First-principles data

Crystal, Space group, System, lab value, Theory, Remark, Theoretical E_gap [eV]
Ag1 Ga1, #65, -, -, r²SCAN, -, 0.00
cubic K₂ReBr₆, -, under biaxial strain of +2% in the (111) plane, -, GGA-PBE, not the ground state; doubtful, 1.08
Ge2 N2 O1, #36, at 4 gigapascals, -, HSE06@PBE, -, 4.47
ordered InP₀.₅As₀.₅, #156, ordered P3m1 structure with 17% unlike-atom pairs, -, GGA-PBEsol, -, 0.00
C3 Li2 Sn2, #160, at 6 gigapascals, -, GGA-PBE, -, 0.00
quartz (SiO₂), #154, -, "band gap 9.0 eV (quartz, approximate)", HSE, -, 7.61
Si5 Sn1, #119, -, -, GW (G₀W₀@PBE), -, 0.76
paraelectric LiNbO₃, -, -, LiNbO3 (R3c): band gap 3.97 eV (optical absorption edge), MS2, -, 2.69
Ge1 Li2 O3, #36, under biaxial strain of -2.4% in the (001) plane, unstrained Ge1 Li2 O3 (Cmc21): optical gap 6.0 eV, GGA-PBEsol, -, 3.76
C2 Hf1 Si1, #156, -, -, GW (G₀W₀@PBE), -, 1.56
Ge1 Mg2 N4 Sn1, #7, "+2% strain along the [001] axis, no transverse cell relaxation", -, HSE06@PBE, -, 2.88
Ga1 Ge2 Sb1 Te5, #156, -, -, MS2, -, 0.00
SnSSe, -, "sheet, on the lattice of WSSe", -, HSEsol, -, 0.00
w-BN, #186, -, "BN (hexagonal, P63/mmc): band gap 6.4 eV (approximate)", vdW-DF-cx, -, 5.10
Cu2 Ga1 O4 Sc1, #164, -, -, HSE, -, 2.28
C1 Cl1 La2, #166, -, -, GGA-PBEsol, -, 0.00
Co1 Ru1 V4, #123, -, -, GGA-PBEsol, -, 0.00
rock-salt SrO, #225, -, band gap 5.7 eV, GW (G₀W₀@LDA), -, 5.36
SiGe, R3m, -, "Si0.5Ge0.5 (alloy, amorphous): optical gap 1.43 eV (film, hydrogenated a-Si,Ge:H, about 50 at.% Ge, magnetron sputtered, Tauc plot)", GGA-PBEsol, -, 0.42
Br6 K2 Se1, #225, under biaxial strain of -0.5% in the (001) plane, -, GGA-PBEsol, -, 1.44
Ge8 S2 Se5 Te1, #6, -, -, r²SCAN, -, 0.80
ordered AlP₀.₅As₀.₅, #115, -1% uniaxial strain parallel to [110], -, HSE06@PBE, -, 2.04
ordered Ge₀.₆₂₅Si₀.₃₇₅, #156, "under biaxial strain of +1.5% in the (0001) plane, other dimensions fixed", -, HSE06@PBE, -, 0.71
ordered W₀.₂₅Mo₀.₇₅N, #187, -, -, LDA (VWN), -, 0.00